Compound, Symmetry, System, Theory, Remark, Result, expt.
CdMnO2Se2Sr2, Cm, -, r2SCAN, doubtful, hole effective mass (harmonic mean over directions) 4.505 m₀, -
AlGaHf, Imma, -, PET-OMat-S (machine-learned potential), -, cell volume per atom 17.1 Å³/atom, -
MgSe, R3m, +2% uniaxial strain along [1-100], PET-MAD-S 1.6 (machine-learned potential), -, cell volume per atom 26.6 Å³/atom, -
ScGaAlN3, Imm2, at 2.5 GPa, PBEsol, -, longest N–neighbour distance in the first coordination sphere 2.178 Å; volumetric change -1.074 %, -
ilmenite NiO3Ti, R-3, -1% uniaxial strain along [0001], B3LYP, not the ground state; without LO-TO splitting, highest optical phonon frequency at Γ 709 1/cm, "unstrained NiO3Ti (R-3): highest zone-centre phonon = 705 cm⁻¹ (powder, Raman spectroscopy)"
rhombohedral NiF3, R-3c, -, BLYP, -, min. optical phonon freq. at Γ (imag. as negative) -409.5 1/cm, -
wolframite-type InO4V, P2/c, -, r2SCAN, -, ΔEf -2.22 eV per atom, -
AsGaIn2Sb2, P-4m2, -, HISS, -, "calculated direct gap Eg,dir 0.600 eV; hole effective mass (harmonic mean over directions) 0.091 m₀", -
ordered ZnSe0.2Te0.8, Imm2, -, PBEsol, -, incompressibility 53 GPa, -
AlAsGa4P4, Imm2, -1.6% biaxial strain in the (010) plane, r2SCAN, -, "calculated direct gap Eg,dir 1.569 eV", -
Ge4S7Te, Pm, -, r2SCAN, -, density of states within about 0.4 eV of the Fermi energy 0.154 states/eV per atom, -
Al4Ga2Sb5As, R3, -, PBEsol, -, hole effective mass (harmonic mean over directions) 0.153 m₀; GH 30.69 GPa; E_Hill 77.82 GPa; C11 101.3 GPa; C12 37.81 GPa; C13 26.68 GPa, -
NiRuTaZn, F-43m, -, r2SCAN, -, ΔEf -0.28 eV per atom, -
Ge2O8SiSn, C2/m, -, PBEsol, without LO-TO splitting, highest optical phonon frequency at Γ 816 1/cm, -
VMoN2, P312, -, optB88-vdW, -, cell volume per atom 9.4 Å³/atom, -
BaMg2O3, Immm, "-2.25% biaxial strain in the (010) plane, other dimensions held", r2SCAN, -, "calculated direct gap Eg,dir 4.138 eV", -
CuF6Ge, P-1, -1% biaxial strain in the (001) plane, HSE06, -, cell volume per atom 12.4 Å³/atom, -
Si2Sr, P-3m1, -, r2SCAN, -, calculated density 3.384 g/cm³; average nearest-neighbor distance 2.674 Å; lattice parameter a 3.975 Å; lattice constant c 5.158 Å; d_min(Sr–any atom) 3.169 Å, "Si2Sr (cubic, P4332): density = 3.35 g/cm³"
ordered In0.5Ga0.5N, P2/m, -, r2SCAN, doubtful, average electronic part of the relative permittivity 8.383; orientationally averaged refractive index in the long-wavelength limit 2.895, -
W2TiMoSe8, Pmm2, +0.75% shear strain between [010] and [100], LDA, -, density of states within about 0.4 eV of the Fermi energy 0.355 states/eV per atom, -
BaRh2Sb2, I4/mmm, -, PBEsol, -, ΔEf -0.67 eV per atom, -
Sc5CuS8, F-43m, -, PET-OMAD-S+D3(BJ) (machine-learned potential), -, ΔEf -1.85 eV per atom, -
CdMg5S6, C2/m, -, PBEsol, -, ΔEf -1.33 eV per atom, -
InAl6Sb3As4, C2/m, at 8 GPa, r2SCAN, -, min. optical phonon freq. at Γ (imag. as negative) 53.81 1/cm, -